RS-DDH predicts that CsIO3 (space group R3m) has a theoretical energy gap of 5.44 eV. Experimentally, it has a band gap of 4.2 eV (powder).